1. SiGe5N8 (I-4), +0.75% biaxial strain in the (001) plane: DFT-PBEsol energy relative to the unstrained cell 0.796 meV/atom, mean in-plane stress, positive in tension 1.893 GPa
2. orthorhombic ZnSeO4 (zinc selenate) (Pnma), on the lattice of ZnSO4: HSE03 theoretical smallest direct gap 4.021 eV
3. trigonal ZrSiC2 (P3m1), +0.8% biaxial strain in the (0001) plane: DFT-r2SCAN (remark: without LO-TO splitting) highest zone-center phonon frequency 836 cm⁻¹
4. monoclinic LiO8 (C2/m), +2% biaxial strain in the (001) plane: rev-vdW-DF2 theoretical band gap 0.00 eV
5. hcp hafnium: vdW-DF2 (remark: without LO-TO splitting) highest zone-center phonon frequency 97 cm⁻¹
6. tetragonal K2Ag2SeTe (P4mm): PBE+D3 volume 28.3 Å³ per atom
7. cubic TiNbMoAl (F-43m): revTPSS theoretical band gap 0.00 eV
8. NiWO4 (P2/c), -3.6% uniaxial strain along [001]: DFT-HSE06 theoretical band gap 3.42 eV [measured: unstrained NiWO4 (wolframite, P2/c): band gap = 2.97 eV]
9. cubic HfNiGe (F-43m): DFT-PBEsol volume 16.2 Å³ per atom
10. hexagonal Mo (molybdenum) (P63/mmc): DFT-PBE volume 16.1 Å³ per atom [measured: Mo (Im-3m): volume = 15.59 Å³/atom (diffraction)]
11. monoclinic CoNiAl2 (P2/m), -0.75% biaxial strain in the (010) plane: DFT-PBEsol longest distance from Al to its first shell of neighbours 2.712 Å, strain normal to the (010) plane 0.645 %
12. orthorhombic ordered Sn0.5625Si0.4375 (Cmm2): DFT (LDA) density of states within about 0.4 eV of the Fermi level 0.088 states/eV per atom
13. Sb (Pm-3m), at 4 GPa: PBE+D3(BJ) (remark: doubtful) density of states within about 0.2 eV of the Fermi level 0.446 states/eV per atom
14. orthorhombic Cd3Mg3S5Se (Pmm2): HSEsol theoretical band gap 1.54 eV
15. tetragonal La2CoHfO6 (P4/mmm): DFT-PBEsol density 8.174 g/cm³, mean distance to the nearest neighbour 2.080 Å, lattice constant a 3.980 Å, lattice constant c 7.838 Å, mean distance from the Hf site to its 6 nearest neighbours 2.006 Å
16. 4H-tin disulfide: PBE+D3(BJ) volume 22.6 Å³ per atom
17. PtMoS4 (P2/m): rev-vdW-DF2 volume 18.6 Å³ per atom
18. tetragonal Be12V (I4/mmm), +1% biaxial strain in the (001) plane, other dimensions held: DFT (LDA) density of states within about 0.4 eV of the Fermi level 0.246 states/eV per atom, largest spin moment on one atom 0.001 μB
19. tetragonal Ga2InN3 (I4/mmm): DFT-PBE volume 11.0 Å³ per atom
20. tetragonal Mn2FeNi (P4mm): DFT-PBEsol (remark: doubtful) net magnetic moment 0.52 μB per atom
21. Ba7CaHf8O24 (Pm-3m): SevenNet-l3i5+D3(BJ) (machine-learned potential) volume 14.5 Å³ per atom
22. monoclinic Ge2SiN4 (Pm), -1% uniaxial strain along [010]: DFT (LDA) energy relative to the unstrained cell 1.591 meV/atom, uniaxial stress, positive in tension -4.312 GPa
23. trigonal CaMg2Bi2 (P-3m1), -4.5% uniaxial strain along [11-20]: SevenNet-0 (machine-learned potential) energy relative to the unstrained cell 5.226 meV/atom, uniaxial stress, positive in tension -1.246 GPa
24. orthorhombic Ti2N2O (Cmc21): MACE-MPA-0 (machine-learned potential) formation energy -1.91 eV per atom